DFT results

We ran r²SCAN on Be1 S2 Zn1 in Pmn2₁, No. 31 and found that its mean atomic volume is 16.9 Å3/atom. When Au1 Cu4 Y1 in F4̄3m, No. 216 is calculated with r²SCAN, the mean atomic volume is 14.7 Å3/atom. When Ni23 Pt19 in Cmmm, No. 65 is calculated with r²SCAN, the mean atomic volume is 12.9 Å3/atom. We ran PBE0 on Ca15Eu(O2)16 in I4/mmm and found that its mean atomic volume is 12.3 Å3/atom. When Ba4Sc2Si2O11 in R-3m is calculated with HSE06, the mean atomic volume is 14.4 Å3/atom. When B18 Sc1 Ti8 in P6/mmm, No. 191 is calculated with r²SCAN, the mean atomic volume is 8.7 Å3/atom. When Ag1 Al1 P2 S6 in C2, No. 5 is calculated with r²SCAN, the mean atomic volume is 21.3 Å3/atom. We ran r2SCAN+U+rVV10 on Cr2 Cu1 O7 in P2₁, No. 4 and found that its mean atomic volume is 14.3 Å3/atom. We ran r2SCAN+rVV10 on Cs1 Hf8 N10 in R3̄m, No. 166 and found that its mean atomic volume is 14.4 Å3/atom. When B1 Ni1 (Cmcm) is measured, the volume is 8.02 Å³/atom (diffraction). We ran r²SCAN on B1 Ni1 in Pnma, No. 62 and found that its mean atomic volume is 7.9 Å3/atom. We ran r2SCAN+rVV10 on Ag3 F6 In1 in R3, No. 146 and found that its mean atomic volume is 14.3 Å3/atom. When Bi1 La1 O4 in P2₁, No. 4 is calculated with r²SCAN, the mean atomic volume is 15.1 Å3/atom.